Simulation summary

## PtSi [Pm-3m]
PBE results
density: 12.70 g cm⁻³
⟨d<sub>NN</sub>⟩: 2.666 Å
lattice constant a: 3.078 Å
average nearest-neighbor distance at the 8-coordinate Pt site: 2.666 Å
observed: PtSi (Pnma): density 12.4 g/cm³ (300 K)

## NbPb<sub>2</sub>ScO<sub>6</sub> [Amm2, No. 38], -1% biaxial strain in the (001) plane
PBEsol results
cell volume per atom: 14 A^3/atom

## SiCl<sub>3</sub> [C2/m, No. 12], +2.25% shear strain between [010] and [100]
rev-vdW-DF2 results
strain energy per atom: 0.296 meV atom⁻¹
shear component of the stress tensor: 0.143 GPa

## NaCl-type sodium hydride, +2% biaxial strain in the (001) plane
PBEsol results
calculated electronic band gap: 3.5 eV

## NaCl-type yttrium monosulphide
PBEsol results
cell volume per atom: 20 A^3/atom
observed: volume 20.65 Å³/atom (diffraction)

## ZnIrTaZr [P4mm, No. 99]
PW91+SOC results
density of states within about 0.2 eV of the Fermi energy: 0.811 states/eV per atom
mean magnitude of the group velocity on the Fermi surface: 3.269 10⁵ m/s

## spinel Ni<sub>2</sub>CoS<sub>4</sub> [Fd-3m, No. 227], -1.2% biaxial strain in the (001) plane
PBEsol results
density: 5.205 g cm⁻³
⟨d<sub>NN</sub>⟩: 2.132 Å
d<sub>min</sub>(Co–first shell): 2.089 Å
d<sub>max</sub> from Co to its first coordination shell: 2.089 Å
lattice strain perpendicular to the (001) planes: 0.924 %

## Zn2GaAl3O8 [Cm]
PBEsol results
effective mass of electrons: 0.30 m0

## CuSb<sub>2</sub>GaSe<sub>5</sub> [P3m1, No. 156]
rVV10 results
cell volume per atom: 24 A^3/atom

## Ru<sub>3</sub>YSi<sub>2</sub> [P6/mmm, No. 191], -1% biaxial strain in the (0001) plane
PBE results
remark: doubtful: the k-mesh, or the interpolation on it, may be too coarse
density of states within about 0.2 eV of the Fermi energy: 0.953 states/eV per atom

## BiLiO<sub>2</sub> [P4mm, No. 99]
PBE+D3(BJ) results
direction-averaged hole mass m<sub>h</sub> (harmonic mean): 0.732 m0

## AlNi<sub>2</sub> [P-3m1, No. 164], +3% uniaxial strain along [11-20]
PBEsol results
cell volume per atom: 11 A^3/atom

## Al<sub>6</sub>Cu<sub>2</sub>Mo<sub>2</sub>Ta [Cm, No. 8]
PET-OMat-S (machine-learned potential) results
cell volume per atom: 15 A^3/atom

## tetragonal perovskite Ti<sub>2</sub>LaLiO<sub>6</sub>
PBEsol results
cell volume per atom: 11 A^3/atom

## spinel trizirconium tetranitride
HSE06@PBE results
calculated E<sub>g</sub> (direct): 1.982 eV
observed: Zr3N4 (cubic (c-Zr3N4), I-43d): band gap 1.6 eV

## cubic perovskite lead(II) titanate
PET-MAD-S 1.6+D3(BJ) (machine-learned potential) results
cell volume per atom: 12 A^3/atom
observed: PbTiO3 (P4mm): volume 12.66 Å³/atom (90 K, diffraction)

## ReNbGe<sub>2</sub>Si<sub>2</sub> [Cm, No. 8], +0.5% biaxial strain in the (001) plane
PBEsol results
density of states within about 0.2 eV of the Fermi energy: 0.250 states/eV per atom
strain energy per atom: 0.842 meV atom⁻¹
direction-averaged in-plane stress σ<sub>ip</sub> (positive for tension): 2.045 GPa

## Mg2SnSiN4 [I-4], -3% biaxial strain in the (001) plane, other dimensions held
PBEsol results
effective mass of electrons: 0.28 m0

## Mo<sub>2</sub>Ti<sub>2</sub>SeTe<sub>7</sub> [P3m1, No. 156], -0.8% biaxial strain in the (0001) plane
rev-vdW-DF2 results
lattice constant a: 3.579 Å
c-axis length: 27.60 Å
density: 6.834 g cm⁻³
⟨d<sub>NN</sub>⟩: 2.720 Å
d<sub>min</sub>(Mo–first shell): 2.741 Å
d<sub>max</sub> from Mo to its first coordination shell: 2.745 Å

## Zn<sub>2</sub>CdMgSe<sub>4</sub> [Cm, No. 8]
PBEsol results
effective mass of electrons: 0.11 m0

## zinc-blende cadmium(II) telluride [F-43m, No. 216], -3% uniaxial strain along [111]
PBE results
cell volume per atom: 36 A^3/atom
observed: unstrained CdTe (F-43m): volume 34.01 Å³/atom (diffraction)

## Pd<sub>2</sub>Ni<sub>2</sub>GeSi<sub>3</sub> [Pm, No. 6], on the lattice of Pt2Pd2GeSi3
LAK results
density of states within about 0.2 eV of the Fermi energy: 0.310 states/eV per atom

## NbTaO<sub>5</sub> [I4mm, No. 107], at 4 GPa
PBE results
effective mass of electrons: 0.40 m0

## BaSrZrTiO6 [Pmm2], +1.5% biaxial strain in the (001) plane
rSCAN results
calculated E<sub>g</sub> (direct): 3.058 eV